formula & space group & system & method & remark & theoretical E_gap [eV] & experiment \\
\hline
ScCuSSe & P3m1 & at the lattice parameters of LuCuSSe & rSCAN & - & 1.08 & - \\
ordered In0.5Ga0.5As & Cm & +1.5% (001) biaxial strain, out-of-plane dimension fixed & LDA & - & 0.00 & In0.5Ga0.5As (alloy): band gap 0.8 eV (polycrystal, 100 K, direct, n = 5e16 to 2.5e18 cm-3, photoconductivity) \\
LiBa2TiO6 & Fm-3m & - & HSE06 & - & 0.00 & - \\
BaSrMgAs2 & Cmc21 & at 1 GPa & HISS+SOC & - & 1.67 & - \\
Hf2CB & I41/amd & at the lattice parameters of Hf2CN & HSE12s+SOC & - & 0.00 & - \\
ordered PbSe0.5Te0.5 & Pmm2 & uniaxial ε_[010] = +2.4%, ε⊥ = 0 & HSE06 & - & 0.86 & unstrained PbSe0.5Te0.5 (alloy, Fm-3m): band gap 0.3 eV (300 K, optical gap) \\
Y2SiS & P4/mmm & - & HSEsol & - & 0.00 & - \\
Pt2Cu3 & R-3m & -1.2% biaxial strain in the (0001) plane & HSE06 & - & 0.00 & - \\
Ti3Mo2Cu & P4/mmm & - & HSE06 & - & 0.00 & - \\
LuNiGa & P-6m2 & - & PBEsol & - & 0.00 & - \\
rock salt cadmium selenide & - & +1% biaxial strain parallel to (001) & HSE12 & doubtful & 0.75 & unstrained CdSe (phase not stated): band gap 1.8 eV (bulk value) \\
1T-hafnium diselenide & - & uniaxial [11-20] strain of -1% & CAM-B3LYP & - & 3.59 & unstrained HfSe2 (CdI2 type, P-3m1): band gap 1.13 eV (indirect, optical absorption) \\
Sb4S5 & P21 & at 3 GPa & SCAN & - & 1.07 & - \\
Au2SiSe3 & Cc & - & OFR2 & - & 1.09 & - \\
SrCa2AuN & P4/mmm & - & LAK & - & 0.00 & - \\
Y2ScCu3 & P4/mmm & - & r²SCAN+SOC & - & 0.00 & - \\
Rb2MgSiSe4 & I-42m & at the lattice parameters of Rb2MgSiS4 & HSE06 & - & 3.86 & - \\
Co2AgAl & P3m1 & uniaxial ε_[1-100] = +2%, ε⊥ = 0 & HSE06 & - & 0.00 & - \\
AuBiS2 & R-3m & -1.5% biaxial strain parallel to (0001) & QSGW & - & 1.77 & - \\
SrCaAlNbO6 & F-43m & - & vdW-DF-cx & - & 2.94 & - \\
BaTaNbO6 & Cm & - & r²SCAN+D3(BJ) & - & 4.09 & - \\
Au5Al & Cmmm & - & HSE12s & - & 0.00 & - \\
NiAg5 & Cmmm & - & HSE06 & - & 0.00 & - \\
HgBe4Se4Te & Imm2 & - & HSE06 & - & 2.32 & - \\